Calculated properties

We ran LDA on argutite (germania) (at 16 GPa) and found that its atomic volume is 8.7 Å3/atom. In the lab, GeO2 (P42/mnm) at ambient pressure shows a volume of 9.20 Å³/atom (diffraction).
When NiPtSi2 (Pmc21) is calculated with GGA-PBE, the atomic volume is 13.8 Å3/atom.
We ran GGA-PBEsol on MgO2Zn (R3m) and found that its atomic volume is 11.8 Å3/atom.
When FeMnNi6 (P4/mmm) (-1% biaxial strain in the (001) plane) is calculated with MEAM (force field), the atomic volume is 11.2 Å3/atom.
When niobium trialuminide (NbAl3) (Cmmm) is calculated with LAK, the atomic volume is 16.5 Å3/atom.
We ran GGA-PBEsol on Ba2RuSnO6 (P4/mmm) and found that its atomic volume is 13.3 Å3/atom.
We ran PET-OMat-S (machine-learned potential) on Pb2SeTe (P-4m2) and found that its atomic volume is 44.9 Å3/atom.
We ran MACE-MPA-0 (machine-learned potential) on Al3O6Y (R3) (-1.2% uniaxial strain along [0001]) and found that its atomic volume is 9.8 Å3/atom.
When potassium graphite (KC8) is calculated with PET-OMAD-S (machine-learned potential), the atomic volume is 12.4 Å3/atom.
We ran AM05 on hafnium disilicide (HfSi2) (Fm-3m) and found that its atomic volume is 19.6 Å3/atom. Measurements on HfSi2 (Cmcm) find a volume of 16.23 Å³/atom (diffraction).
When AlPSb2Te5 (P3m1) is calculated with LDA, the atomic volume is 27.6 Å3/atom.
When NiSi3P4 (I-42m) (+1.5% biaxial strain in the (110) plane) is calculated with SevenNet-l3i5+D3(BJ) (machine-learned potential), the atomic volume is 17.3 Å3/atom. Experiment gives unstrained NiSi3P4 (I-42m) a volume of 17.22 Å³/atom (diffraction).
When Co2Rh (P-3m1) (+1% biaxial strain in the (0001) plane) is calculated with GGA-PBEsol, the atomic volume is 11.8 Å3/atom.
When CdAs (Pbca) (+0.8% biaxial strain in the (001) plane) is calculated with PET-OMAD-S (machine-learned potential), the atomic volume is 23.5 Å3/atom.
We ran rev-vdW-DF2 on C2GeSi3 (P3m1) and found that its atomic volume is 13.9 Å3/atom.
When Al3AsPSb (Imm2) is calculated with PET-MAD-S 1.6 (machine-learned potential), the atomic volume is 24.1 Å3/atom.
When NbPS10Ta2 (Pmm2) is calculated with LDA (remark: doubtful: the cell's symmetry or starting geometry may have kept it from a lower structure), the atomic volume is 20.9 Å3/atom.
When Mg3O4Zn (P-3m1) (P-3m1 order with 25% unlike pairs) is calculated with GGA-PBE, the atomic volume is 11.5 Å3/atom.
We ran rev-vdW-DF2 on alpha-mercurous molybdate (+1.6% uniaxial strain along [001]) and found that its atomic volume is 16.6 Å3/atom.
When BGaInN4Sc (P2/m) is calculated with WC, the atomic volume is 12.9 Å3/atom.
We ran PET-OMAD-S (machine-learned potential) on Au2Bi (Fd-3m) and found that its atomic volume is 20.8 Å3/atom. Measurements on it find a volume of 20.87 Å³/atom (diffraction).
When PbSi2N4 (Pm) is calculated with GGA-PBE, the atomic volume is 12.6 Å3/atom.
We ran GGA-PBE on AuBe (Pm-3m) and found that its atomic volume is 13.0 Å3/atom. Experimentally, AuBe (P213) has a volume of 12.71 Å³/atom (diffraction).
When Hf2KLaO6 (P4/mmm) is calculated with r2SCAN+D3(BJ)-ATM, the atomic volume is 13.8 Å3/atom.
We ran MACE-MPA-0 (machine-learned potential) on Nb2O9Sr3Ti (P-3m1) and found that its atomic volume is 13.2 Å3/atom.
We ran PET-OMAD-S (machine-learned potential) on TiWSi4 (F222) (+0.8% biaxial strain in the (001) plane) and found that its atomic volume is 13.7 Å3/atom.
When SSe7Sn4 (C2) is calculated with SevenNet-l3i5 (machine-learned potential), the atomic volume is 34.0 Å3/atom.
We ran MACE-MPA-0+D3(BJ) (machine-learned potential) on CuPt-ordered GaInP2 (R3m) (-0.75% biaxial strain in the (0001) plane) and found that its atomic volume is 22.9 Å3/atom.
When Si2Sn (C2/m) is calculated with MACE-MPA-0 (machine-learned potential), the atomic volume is 24.6 Å3/atom.
We ran GGA-PBE on As4BaCu9Mn (C2/m) and found that its atomic volume is 16.0 Å3/atom.
When HfLiMg14 (Amm2) is calculated with GGA-PBEsol, the atomic volume is 22.1 Å3/atom.
We ran EAM (force field) on FePt2Ni (P4/mmm) and found that its atomic volume is 12.7 Å3/atom.